Simulation summary

At the r2SCAN+rVV10 level, Zr2C (zirconium carbide) (R-3m, #166) (non-spin-polarized) shows a heat of formation of -0.7 eV per atom.

In the lab, Sb2Te3 (R-3m) shows a formation enthalpy of -59.05 kJ/mol (powder, 298 K, EMF with glycerol electrolyte). According to r2SCAN+rVV10, Sb2Te3 (Pnma, #62) has a heat of formation of -0.1 eV per atom.